{"formula": "tetragonal Eu5Pb3", "sg": "I4/mcm, #140", "xc": "r2SCAN meta-GGA", "volume [Å³ per atom]": 33.7, "measured": "volume = 33.75 Å³/atom (diffraction)"}
{"formula": "orthorhombic TiTa6Rh", "sg": "Amm2, #38", "xc": "r2SCAN meta-GGA", "volume [Å³ per atom]": 17.2}
{"formula": "tetragonal Ta5RhPt4", "sg": "P4/mmm, #123", "xc": "r2SCAN meta-GGA", "volume [Å³ per atom]": 16.0}
{"formula": "delafossite AgCoO2", "sg": "R-3m", "xc": "r2SCAN+U", "volume [Å³ per atom]": 10.9}
{"formula": "monoclinic SrAg2F6", "sg": "P21/m, #11", "xc": "r2SCAN meta-GGA", "volume [Å³ per atom]": 14.8}
{"formula": "tetragonal La2ZnAs4", "sg": "P-4m2, #115", "xc": "r2SCAN meta-GGA", "volume [Å³ per atom]": 24.0}
{"formula": "monoclinic Cm2Cl5", "sg": "C2/c, #15", "xc": "r2SCAN meta-GGA", "volume [Å³ per atom]": 25.2}
{"formula": "hexagonal Zr3Ni2RhGa3", "sg": "P-62m, #189", "xc": "r2SCAN meta-GGA", "volume [Å³ per atom]": 16.1}
{"formula": "tetragonal CrMnAl", "sg": "I4mm, #107", "xc": "r2SCAN meta-GGA", "volume [Å³ per atom]": 14.1}
{"formula": "orthorhombic Sc5Ga2", "sg": "Ibam, #72", "xc": "r2SCAN meta-GGA", "volume [Å³ per atom]": 21.4}
{"formula": "triclinic C12H12Cl2CuN4O10", "sg": "P-1, #2", "xc": "r2SCAN+rVV10", "volume [Å³ per atom]": 10.3, "measured": "volume = 11.15 Å³/atom (293 K, diffraction)"}
{"formula": "monoclinic potassium acid oxalate", "sg": "P21/c, #14", "xc": "r2SCAN+rVV10", "volume [Å³ per atom]": 12.0}
{"formula": "tetragonal ZrPdCu", "sg": "I4mm, #107", "xc": "r2SCAN meta-GGA", "volume [Å³ per atom]": 16.3}
{"formula": "NiZnGe", "sg": "I4/mmm", "xc": "r2SCAN meta-GGA", "volume [Å³ per atom]": 14.7}
{"formula": "Tl3La2PuS6", "sg": "C2/m", "xc": "r2SCAN+rVV10", "volume [Å³ per atom]": 28.2}
{"formula": "tetragonal AgPdGaF6", "sg": "P42nm, #102", "xc": "r2SCAN meta-GGA", "volume [Å³ per atom]": 13.8}
{"formula": "cubic Cs2KFeCl6", "sg": "Fm-3m, #225", "xc": "r2SCAN+U+rVV10", "volume [Å³ per atom]": 30.1}
{"formula": "monoclinic Sr6CaMg2", "sg": "C2/m, #12", "xc": "r2SCAN meta-GGA", "volume [Å³ per atom]": 46.4}
{"formula": "cubic Fr2RbAmCl6", "sg": "Fm-3m, #225", "xc": "r2SCAN+rVV10", "volume [Å³ per atom]": 37.7}
{"formula": "CuAu14Si", "sg": "Amm2", "xc": "r2SCAN meta-GGA", "volume [Å³ per atom]": 17.2}
{"formula": "monoclinic La2MgNi2Al3", "sg": "Cm, #8", "xc": "r2SCAN meta-GGA", "volume [Å³ per atom]": 20.3}
{"formula": "ScRh2P2", "sg": "I4/mmm", "xc": "r2SCAN meta-GGA", "volume [Å³ per atom]": 14.6}
{"formula": "PaOsPO", "sg": "P4/nmm", "xc": "r2SCAN meta-GGA", "volume [Å³ per atom]": 15.1}
{"formula": "Ca5Pd6Ag", "sg": "Immm", "xc": "r2SCAN meta-GGA", "volume [Å³ per atom]": 20.2}